Computed values

At the vdW-DF3-opt2 level, MoO2Br2 (Cc, No. 9) shows an E_f of -1.38 eV atom⁻¹. Experiment gives MoO2Br2 (phase not stated) a formation enthalpy of -150.4 kcal/mol (298 K).
At the PBEsol+DMFT at 600 K with J = 0.35 eV, paramagnetic level, post-perovskite CaRhO3 (j: 0.35, double counting: following, kelvin: 600) shows a DMFT bandgap Eg in the PM phase of 0.0 eV, a DMFT mass renormalization of 1.7, a Sommerfeld constant per formula unit calculated within DMFT of 20.8 mJ/(mol K²), a largest screened local moment along one axis from paramagnetic DMFT of 0.5 μ_B and a largest instantaneous local magnetic moment along one axis from DMFT of 1.34 μ_B.
According to r²SCAN+rVV10, NaCu2InI6 (Cm, No. 8) has a mean atomic volume of 32.8 Å3/atom.
According to r²SCAN, WNiOs (Ama2, No. 40) has a crystallographic density Dx of 17.75 g/cm^3, a formation energy ΔEcp relative to the most competing phases of 66 meV/atom, an E_coh of 6.90 eV atom⁻¹ and an electronic DOS g(EF) of 0.53 per eV per atom.
According to r²SCAN+U, LiAl3Cr2O8 (Imm2, No. 44) has an E_f of -2.92 eV atom⁻¹.
According to a fit to the RPA's screening (on r²SCAN's bands), Ag2In2GeSe6 (Cc, No. 9) has an inverse screening length of 1.20 Å⁻¹.
According to r²SCAN, NaMn2P2 (P-3m1, No. 164) has a mean atomic volume of 19.2 Å3/atom.
According to PBE, GaSCl (Pca21, No. 29) has a computed VBM–CBM gap of 3.23 eV.
According to r²SCAN+rVV10, 2H-AgNiO2 (P63/mmc) has a net spin moment of 0.25 μB/atom.
According to RPBE, Ru7B3 (P63mc, No. 186) (compare: mixture) has a V0 (RPBE) of 11.70 Å3/atom and a RPBE enthalpy of formation ΔHf at 0 K of -0.139 eV atom⁻¹. Experimentally, it has a volume of 11.37 Å³/atom (diffraction).
According to PBE, NaW2O6 (P4/mmm) has a net spin moment of 0.00 μB/atom.
At the PBE level, V3S4 (C2/m, No. 12) shows an E_f of -1.02 eV atom⁻¹.
At the PBE level, NbHSe2 (P63/mmc, No. 194) shows a net spin moment of 0.00 μB/atom.
According to r²SCAN, YMnFe4S4 (P2/m, No. 10) has a mean atomic volume of 15.9 Å3/atom.
According to PBE, LaNiSb (P63/mmc, No. 194) has a net spin moment of 0.00 μB/atom.
According to HSE06, Mg6WMoO12 (R-3, No. 148) has a computed direct band gap of 4.14 eV.
At the PBE level, SmSiO2N (P4/mmm, No. 123) shows a mean atomic volume of 10.0 Å3/atom.
At the r²SCAN+rVV10 level, Rb2TlAuS2 (Cc, No. 9) shows a crystallographic density Dx of 5.38 g/cm^3 and an E_coh of 3.16 eV atom⁻¹.
At the r²SCAN level, Rb2Cu2TiSe4 (P222, No. 16) shows a crystallographic density Dx of 4.75 g/cm^3, a formation energy ΔEcp relative to the most competing phases of 27 meV/atom and an E_coh of 3.77 eV atom⁻¹.
According to r²SCAN with spin-orbit coupling, self-consistent, Ta2MnFe3 (P63/mmc, No. 194) has a MCA constant K from self-consistent r2SCAN calculations of -7.62 MJ/m³ and a magnetocrystalline anisotropy energy (MAE) per magnetic atom from self-consistent r²SCAN calculations of -0.963 meV.
According to r²SCAN, Mn3Sn (Cmcm, No. 63) (remark: the magnetic order is undecided) has a maximum on-site magnetic moment of 3.85 μ_B, a saturation magnetisation μ_0M_s of 0.00 T, an absolute spin polarisation at the Fermi level of 0.0 % and an energy of the lowest non-ferromagnetic order relative to the ferromagnetic state of -32 meV per magnetic atom. As measured, Mn3Sn (P63/mmc) has an ordered moment of 3 μB (for Mn, by neutron diffraction).
At the r²SCAN+rVV10 level, Rb2TeSe4 (C2/m, No. 12) shows an exothermicity of the O2 uptake reaction of 3.25 eV per molecule and a first-step gravimetric O2 capacity of 6.5 %.
According to r²SCAN, Ba2(O2)F2 (I41md, No. 109) has a computed VBM–CBM gap of 3.01 eV.
According to PBE, zircon-type ScPO4 (I41/amd) has a net spin moment of 0.00 μB/atom.
According to PBE, Li3Y3GaAl2 (P-62m, No. 189) has a mean atomic volume of 22.1 Å3/atom.
At the PBE level, GdPt2Si (Pnma, No. 62) shows a net spin moment of 1.77 μB/atom.
At the r²SCAN+D4 level, CNBr (Pmmn, No. 59) shows a lattice energy UL of 51.4 kJ mol⁻¹.
At the HSE06 level, CsHgCl3 (Pmm2, No. 25) shows an E_f of -1.32 eV atom⁻¹.
According to HSE06, CeLuPaO6 (Cmcm, No. 63) has a net spin moment of 0.00 μB/atom.
At the r²SCAN level, CrSeCl (I41md, No. 109) shows a crystallographic density Dx of 4.21 g/cm^3, a formation energy ΔEcp relative to the most competing phases of 12 meV/atom and an E_coh of 3.59 eV atom⁻¹.
According to r²SCAN+rVV10, AlSeI (Pmn21) has a crystallographic density Dx of 4.12 g/cm^3, a formation energy ΔEcp relative to the most competing phases of 16 meV/atom and an E_coh of 3.52 eV atom⁻¹. In experiments on AlSeI (monoclinic, P21/m), the density is 3.3 g/cm³.
At the HSE06 level, Na2CdHfF8 (I-4) shows a computed direct band gap of 7.61 eV.